crystal & space group & case & functional & remark & result & lab value \\
\hline
NbVFe & Imma & - & MACE-MPA-0 (machine-learned potential) & - & bulk modulus K 176 GPa & - \\
In$_{3}$Al$_{2}$As$_{3}$Bi$_{2}$ & R3m & - & PET-OMat-S+D3(BJ) (machine-learned potential) & - & mean atomic volume 29.8 Å^3/atom & - \\
NbTiPd$_{2}$Cu$_{2}$Al$_{2}$ & P$\bar{4}$m2 & - & MS-PBEl & - & D(E) averaged from about 0.2 eV below to about 0.2 eV above E$_{F}$ 0.299 states/eV per atom & - \\
Y$_{3}$Zn$_{2}$Si & P4/mmm & - & SevenNet-0 (machine-learned potential) & - & bulk modulus K 70 GPa & - \\
NbS2F2 & P-1 & at 2 GPa & rev-vdW-DF2 & - & mean atomic volume 15.9 Å^3/atom & - \\
ordered Mg$_{0.25}$Hg$_{0.125}$Zn$_{0.625}$Se & P3m1 & - & PBEsol+D3(BJ) & - & enthalpy of formation -0.62 eV per atom & - \\
ZrAlC & P4/nmm & - & TM & - & D(E) averaged from about 0.2 eV below to about 0.2 eV above E$_{F}$ 0.326 states/eV per atom & - \\
Ga$_{4}$Al$_{2}$N$_{4}$SbP & Cm & (100) biaxial strain, ε = +3% & r²SCAN & - & softest optical mode frequency at q = 0 (negative if unstable) 97.30 cm-1 & - \\
Ga$_{2}$AlNAs$_{2}$ & Cm & - & HSEsol & - & D(E) averaged from about 0.4 eV below to about 0.4 eV above E$_{F}$ 0.054 states/eV per atom & - \\
SrCu2Ga & R-3m & - & SCAN & - & mean atomic volume 20.4 Å^3/atom & volume 20.96 Å³/atom (diffraction) \\
Ca$_{2}$AuP & Fm$\bar{3}$m & - & vdW-DF3-opt2 & - & bulk modulus K 60 GPa & - \\
HfPt$_{4}$Se$_{9}$Te & P3m1 & (0001) biaxial strain, ε = +2.4% & r²SCAN+rVV10+SOC & - & D(E) averaged from about 0.4 eV below to about 0.4 eV above E$_{F}$ 0.258 states/eV per atom; strain-induced change in total energy 12.91 meV atom⁻¹; mean biaxial stress (tension positive) 3.793 GPa & - \\
Sr$_{3}$InO & Pm$\bar{3}$m & - & r²SCAN & - & softest optical mode frequency at q = 0 (negative if unstable) 86.35 cm-1; electron-phonon mass enhancement parameter λ 0.438; electron mean free path λ (300 K) 4.345 nm & - \\
ordered Cd$_{0.5}$Zn$_{0.5}$Se$_{0.5}$Te$_{0.5}$ & R3m & with the lattice vectors of HgZnSeTe & PBE0 & - & computed electronic band gap 1.48 eV & - \\
C16 Zr2Ni & I4/mcm & - & r²SCAN & without LO-TO splitting & maximum zone-center phonon frequency (no LO-TO splitting) 208 cm-1 & - \\
HgCd$_{5}$S$_{3}$Se$_{3}$ & P3m1 & - & GGA-PBEsol & doubtful: the gap is so narrow that the bands may be inverted & m$_{e}$* 0.04 m₀ & - \\